Computed values

According to HSE06, magnesium germanium nitride (I-42d) has a calculated electronic band gap of 3.98 eV. In experiments on MgGeN2 (Pna21), the band gap is 4.28 eV (film, optical transmittance).
According to PBEsol, TiAg5 (P-62m) (remark: without LO-TO splitting) has a highest optical phonon frequency at Γ of 209 cm⁻¹.
At the PBEsol level, SrCaO2 (P4/mmm) (at 4 GPa) shows a mean atomic volume of 14.8 Å^3/atom.
According to PET-MAD-S 1.6+D3(BJ) (machine-learned potential), LaSc2H3At6 (Cm) has a shear modulus (VRH average) of 15.94 GPa, a Young's modulus E in the Hill approximation of 40.55 GPa and a Poisson's ratio (Voigt–Reuss–Hill average) of 0.272.
At the r2SCAN level, CdS (P63mc) (remark: without LO-TO splitting) shows a highest optical phonon frequency at Γ of 296 cm⁻¹. In experiments on CdS (F-43m), the highest zone-centre phonon is 246 cm⁻¹ (film, 4.1 nm, 100 K, in situ resonant Raman).
At the HSE06 level, barium trisulfide (Aea2) shows a lowest optical-branch frequency at the BZ center (negative for an imaginary mode) of 40.18 cm⁻¹.
At the WC level, CsLiCdS2 (P3m1) shows an E_f of -1.05 eV per atom.
According to N12, Ir5CuAl4 (P4/mmm) has an E_f of -0.75 eV per atom.
According to r2SCAN, Ni3S (Cmcm) ((001) in-plane biaxial strain of +4.5%) has a lowest optical-branch frequency at the BZ center (negative for an imaginary mode) of 82.63 cm⁻¹.
According to optPBE-vdW, CuNb2O6 (P-1) (remark: not the ground state; doubtful: the gap is so narrow that the bands may be inverted) has an electron effective mass m* of 2.04 m0.
At the MS-B86bl level, InAl2NAs2 (Cm) shows a density of states within about 0.2 eV of the Fermi energy of 0.059 states/eV per atom.
At the rSCAN level, Mg2Pb3S3Se2 (R-3m) (remark: doubtful: it includes the strain energy of another functional's geometry) shows an E_f of -0.98 eV per atom.